Computed values

beta-magnesium arsenide by AM05 → computed lowest direct bandgap 0.903 eV [experimental value: Mg3As2 (cubic, Ia-3): band gap 2.6 eV]
t-selenium by r²SCAN+rVV10 → computed lowest direct bandgap 0.689 eV [experimental value: smallest direct gap 1.95 eV (at an unstated temperature)]
HfZr₂O₆ [No. 5], -2% uniaxial strain along [001] by HSE06@PBE → computed lowest direct bandgap 6.185 eV
In2PAs [P-4m2], +2.25% uniaxial strain along [001], other dimensions held by B3LYP → computed lowest direct bandgap 0.917 eV
Ba₂SI₂ [No. 72], +3% uniaxial strain along [010] by PBE+D3(BJ) → computed lowest direct bandgap 2.657 eV
CaPbTi₂O₆ [No. 107] by DFT-r2SCAN → computed lowest direct bandgap 2.743 eV
ZnSnN₂ (zinc tin nitride) [No. 115] by HSEsol → computed lowest direct bandgap 0.904 eV
Ta₃NbSe₁₆I₂ [No. 22], +2% uniaxial strain along [001], other dimensions held by rev-vdW-DF2 → computed lowest direct bandgap 0.299 eV